A-Nd2O3: calculated and measured properties

Static dielectric constant: calculated: DFT-r2SCAN 20.4 | expt.: 14.3; 19.7 (293 K, at 0.5 to 1.5 MHz)
Highest zone-center phonon (calculated without LO-TO splitting): calculated: DFT-r2SCAN 464 cm⁻¹ | expt.: 437 cm⁻¹ (powder, Raman spectroscopy)